With DFT-HSE06, we obtain for cubic GaCr4Te8 (space group No. 216) a calculated electronic band gap of 0.00 eV.

Calculations on CaAl2S4 (space group Imma) with DD-RSH-CAM yield a calculated electronic band gap of 2.49 eV. When CaAl2S4 (Fddd) is measured, the band gap is 4.63 eV (single crystal, 300 K, optical energy gap).

With DD-r2SCANH with spin-orbit coupling, we obtain for ZrS3 (space group P21/m) a calculated electronic band gap of 2.28 eV. Experimentally, it has an optical gap of 2.2 eV (ZrSe3 type, optical absorption).

With DFT-HSE06, we obtain for monoclinic Bi24IrSb7Se48 (space group No. 8) a calculated electronic band gap of 1.16 eV.

With DD-r2SCANH with spin-orbit coupling, we obtain for monoclinic Sr2Sc2O5 (space group No. 12) a calculated electronic band gap of 6.47 eV.

With r2SCANh, we obtain for triclinic Ca16Ge15O48N (space group No. 2) a calculated electronic band gap of 1.08 eV.

Calculations on tetragonal HfPd7P2 (space group No. 139) with DFT-r2SCAN yield a calculated electronic band gap of 0.00 eV.

Calculations on orthorhombic In12OsV3O28 (space group No. 44) with DFT-HSE06 yield a calculated electronic band gap of 1.79 eV.

Calculations on tetragonal Ga2GeSe (space group No. 115) with DFT-HSE06 yield a calculated electronic band gap of 0.85 eV.

With DFT-HSE06, we obtain for cubic (SF6)7(SeF6) (space group No. 229) a calculated electronic band gap of 6.75 eV.

Calculations on orthorhombic YMoN3 (space group No. 33) with DFT-HSE06 yield a calculated electronic band gap of 2.09 eV.

Calculations on triclinic ordered SrHf0.75Ti0.25O3 (space group No. 2) with DFT-HSE06 yield a calculated electronic band gap of 4.33 eV.

With DFT-HSE06, we obtain for monoclinic BaNdInO4 (space group No. 14) (remark: 4f levels left out) a calculated electronic band gap of 4.18 eV.

With DFT-HSE06, we obtain for orthorhombic SrSnO3 (space group No. 62) a calculated electronic band gap of 3.64 eV. Measurements on it find an optical gap of 4.06 eV (perovskite).

With HSE06 with spin-orbit coupling, we obtain for LiTl2NbS4 (space group Fddd) a calculated electronic band gap of 2.74 eV.

With DFT-HSE06, we obtain for monoclinic Tl2Sn2S3 (space group No. 15) a calculated electronic band gap of 1.08 eV.

With DFT-r2SCAN, we obtain for tetragonal Ta2Rh5Ge (space group No. 123) a calculated electronic band gap of 0.00 eV.

With DD-RSH-CAM with spin-orbit coupling, we obtain for triclinic Sr8CaHg7S16 (space group No. 2) a calculated electronic band gap of 3.53 eV.

With DFT-HSE06, we obtain for monoclinic NiC8O2N6H12S2 (space group No. 14) a calculated electronic band gap of 5.27 eV.

Calculations on triclinic NaCa3Al5SiO13 (space group No. 1) with DFT-HSE06 yield a calculated electronic band gap of 5.14 eV.

Calculations on orthorhombic YInSe3 (space group No. 36) with DFT-HSE06 yield a calculated electronic band gap of 2.25 eV.

Calculations on monoclinic Ge5Te6 (space group No. 12) with DFT-r2SCAN yield a calculated electronic band gap of 0.00 eV.

With r2SCANh, we obtain for triclinic Li16Tl15CuZn16S32 (space group No. 1) (no spin) a calculated electronic band gap of 2.73 eV.

Calculations on Th(HF)(HNO3)15(XeF2)14(NO3)XeF3 (space group Cm) with DFT-HSE06 yield a calculated electronic band gap of 2.03 eV.

With DFT-r2SCAN, we obtain for rhombohedral In8(BF6)(AsF6)7 (space group No. 148) a calculated electronic band gap of 0.00 eV.

Calculations on monoclinic BeP2 (space group No. 14) with GW (G0W0 from r2SCAN) yield a calculated electronic band gap of 1.95 eV.

With DFT-HSE06, we obtain for hexagonal Zn2Mo3O8 (space group No. 186) a calculated electronic band gap of 2.92 eV. Experimentally, Zn2Mo3O8 (P63mc) has a band gap of 1.75 eV (polar hexagonal A2Mo3O8 (kamiokite type), single crystal, optical transmittance).

With DFT-r2SCAN, we obtain for monoclinic Mg4In (space group No. 11) a calculated electronic band gap of 0.00 eV.

With DFT-HSE06, we obtain for tetragonal Ca4In2O (space group No. 141) a calculated electronic band gap of 0.00 eV.

Calculations on hexagonal Ba2ZrNb2O9 (space group No. 194) with DFT-HSE06 yield a calculated electronic band gap of 3.51 eV.

Calculations on Sr3B2S6 (space group C2/c) with G0W0 with spin-orbit coupling yield a calculated electronic band gap of 4.20 eV.

Calculations on triclinic KNaMg3O4 (space group No. 2) with DFT-HSE06 yield a calculated electronic band gap of 4.27 eV.